RPBE+SOC gives a sheet of WMo2S6 (+2.4% biaxial strain in its plane) a directionally averaged hole effective mass (harmonic mean) of 2.245 m₀.

PET-OMat-S (machine-learned potential) gives Al₃NPAs (P3m1) a bulk elastic modulus of 88 GPa.

LAK predicts that ordered Zr₀.₂₅Ti₀.₇₅O₂ (Immm) (remark: doubtful) has a CBM effective mass of 1.10 m₀.

PBE gives YSc₂InN₄ (P4/mmm) a formation energy of -1.2 eV atom⁻¹.

HSE06 gives rutile germanium oxide a calculated energy gap of 3.5 eV. Experiment gives it a band gap of 4.6 eV (rutile, single crystal, spectroscopic ellipsometry).

PBE predicts that delafossite AgTaN₂ has a frequency of the lowest Γ-point optical mode (negative values denote imaginary frequencies) of 50.38 cm-1.

GW (G₀W₀@PBE) gives ordered Ba₀.₅Sr₀.₅ZrO₃ (P4/mmm) a calculated Eg (direct) of 4.814 eV.

LAK predicts that Ta₃As₅ (Pmmm) has a mean density of states in a window of roughly ±0.2 eV centred on EF of 0.511 states/eV per atom.